Computed values

With r2SCAN, we obtain for SrCdGe2O6 (No. 12) a volume per atom of 13.9 A^3/atom.
With r2SCAN+rVV10, we obtain for AlZr2SiTe2 (No. 115) a volume per atom of 21.4 A^3/atom.
Calculations on Y2Zn3P4 (No. 194) with r2SCAN yield a volume per atom of 20.1 A^3/atom.
With r2SCAN+rVV10, we obtain for Mg2ZnAs2 (I-42d) a volume per atom of 22.4 A^3/atom.
Calculations on BCl3 (No. 176) with r2SCAN+rVV10 yield a volume per atom of 24.8 A^3/atom. In experiments on it, the volume is 26.21 Å³/atom (diffraction).
With rev-vdW-DF2, we obtain for CdClF (No. 166) a volume per atom of 19.1 A^3/atom.
With r2SCAN+rVV10, we obtain for ThGeTe (No. 44) a volume per atom of 27.1 A^3/atom.
Calculations on V2ReTc (Fm-3m) with r2SCAN yield a volume per atom of 13.7 A^3/atom.
With r2SCAN, we obtain for NbP3 (Pnma) a volume per atom of 16.5 A^3/atom.
With r2SCAN+rVV10, we obtain for RbTlI2 (No. 123) a volume per atom of 39.1 A^3/atom.
With r2SCAN+rVV10, we obtain for CsTaO3 (R3m) a volume per atom of 14.4 A^3/atom.
Calculations on CaNiO2 (No. 166) with r2SCAN+U yield a volume per atom of 11.1 A^3/atom.
Calculations on K2CuNbS4 (No. 5) with r2SCAN yield a volume per atom of 26.4 A^3/atom. Measurements on K2CuNbS4 (Fddd) find a volume of 26.50 Å³/atom (diffraction).
Calculations on Cs2AuF (No. 47) with r2SCAN+rVV10 yield a volume per atom of 32.5 A^3/atom.
With r2SCAN+rVV10, we obtain for CaIn2P2 (P63/mmc) a volume per atom of 24.5 A^3/atom. In the lab, CaIn2P2 (P63/mmc) shows a volume of 24.39 Å³/atom (90 K, diffraction).
Calculations on HgIBr (No. 36) with r2SCAN+rVV10 yield a volume per atom of 35.5 A^3/atom.
Calculations on YAgTe2 (P-421m) with HSE06+D3 yield a volume per atom of 27.7 A^3/atom.
Calculations on CsAgTe (Pnma) with HSE06+D3 yield a volume per atom of 30.4 A^3/atom.
With r2SCAN, we obtain for Cs2Te3 (No. 36) a volume per atom of 47.0 A^3/atom.
With r2SCAN, we obtain for VCrH3 (No. 129) a volume per atom of 7.5 A^3/atom.
With LDA, we obtain for Zr2TiTc2 (No. 139) a volume per atom of 16.5 A^3/atom.
With r2SCAN, we obtain for InPS4 (No. 82) a volume per atom of 24.9 A^3/atom. As measured, it has a volume of 23.87 Å³/atom (diffraction).
Calculations on Li3NbPd2 (No. 123) with r2SCAN yield a volume per atom of 16.1 A^3/atom.
With r2SCAN, we obtain for Pb3O4 (Pbam) a volume per atom of 17.0 A^3/atom. Measurements on Pb3O4 (P42/mbc) find a volume of 18.20 Å³/atom (293 K, diffraction).
With r2SCAN, we obtain for Ni3P-type Ta3Ge a volume per atom of 17.3 A^3/atom.
Calculations on LiCu3O2 (No. 72) with HSE06 yield a volume per atom of 11.2 A^3/atom.
Calculations on NaCl3 (No. 166) with r2SCAN yield a volume per atom of 28.9 A^3/atom.
With r2SCAN+rVV10, we obtain for LiAs3O4Cl2 (No. 7) a volume per atom of 16.0 A^3/atom.
With rev-vdW-DF2, we obtain for BaPo2 (No. 136) a volume per atom of 50.3 A^3/atom.
With HSE06, we obtain for Y2(C2O4)3 (No. 12) a volume per atom of 18.3 A^3/atom.
Calculations on GaI3Cl6 (No. 148) with rev-vdW-DF2 yield a volume per atom of 30.1 A^3/atom.
Calculations on LiBaHS (No. 129) with r2SCAN yield a volume per atom of 19.8 A^3/atom.